AlCoNi2 in R-3m by PET-OMat-S (machine-learned potential) (remark: without LO-TO splitting) -> highest optical phonon frequency at Γ 351 cm⁻¹
SbI3, sheet by DFT (PBE) -> frequency of the lowest Γ-point optical mode (negative values denote imaginary frequencies) 27.85 cm⁻¹
ordered SnS0.5Se0.5 in R-3m, at the lattice parameters of Ge2SSe by PET-OMat-S (machine-learned potential) -> elastic tensor component C11 163.5 GPa, elastic tensor component C12 86.17 GPa, elastic tensor component C13 129.6 GPa, elastic tensor component C33 109.7 GPa, elastic tensor component C44 79.42 GPa
AlLa2O6Sc in R-3, (0001) biaxial strain, ε = +0.8% by DFT (PBEsol) -> average volume per atom 12 Å^3/atom
ordered Sn0.3Ge0.7 in R3m, (0001) biaxial strain, ε = +1.5% by GFN1-xTB (tight binding) -> average volume per atom 27 Å^3/atom
Ag2In in P6_3/mmc by vdW-DF (remark: doubtful: it includes the strain energy of another functional's geometry) -> ΔH_f 0.1 eV atom⁻¹
NiFe in R-3m by DFT-LDA -> average volume per atom 10 Å^3/atom; vs experiment: NiFe (P4/mmm): volume 11.49 Å³/atom (diffraction)
AlGaIn4P6 in Cm by DFT (PBEsol) -> reciprocal of the direction-averaged inverse hole effective mass 0.175 m0, G_VRH 36.52 GPa, isotropic Young's modulus in the Voigt–Reuss–Hill (VRH) scheme 93.82 GPa
rutile manganese(II) fluoride in P4_2/mnm by PBEsol+U -> bulk modulus B_0 98 GPa; vs experiment: bulk modulus 89.81 GPa (rutile, 298 K, adiabatic, Hill average from single-crystal elastic constants, ultrasonic pulse)
CrMoN2 in P-6m2 by MACE-MPA-0 (machine-learned potential) (remark: not the ground state) -> bulk modulus B_0 305 GPa
GaMn3 in Pm-3n by DFT (PBE) -> magnetization M 0.2 Bohr magnetons per atom; vs experiment: GaMn3 (D0_22, I4/mmm): saturation moment per atom 0.1 μB
WO3 in Pm-3m, +0.8% biaxial strain in the (111) plane by HSE06@PBE -> calculated energy band gap 2.2 eV; vs experiment: unstrained WO3 (phase not stated): band gap 2.8 eV (orthorhombic)
α-lanthanum dicarbide by PBE+D3(BJ) -> average volume per atom 17 Å^3/atom; vs experiment: volume 16.95 Å³/atom (diffraction)
AlGa3In2P6 in P3m1 by DFT (PBEsol) (remark: doubtful) -> mean electronic dielectric constant ε_∞ 10.26, n_avg (long-wavelength limit, mean over directions) 3.203
ordered PbSe0.5Te0.5 in R-3m by MS2 (remark: doubtful: it includes the strain energy of another functional's geometry) -> ΔH_f -0.4 eV atom⁻¹
BiI6Sb, atomically thin sheet, uniaxial Δa/a_0 = +2%, with a the shortest lattice vector by DFT-LDA (remark: doubtful) -> reciprocal of the direction-averaged inverse hole effective mass 3.016 m0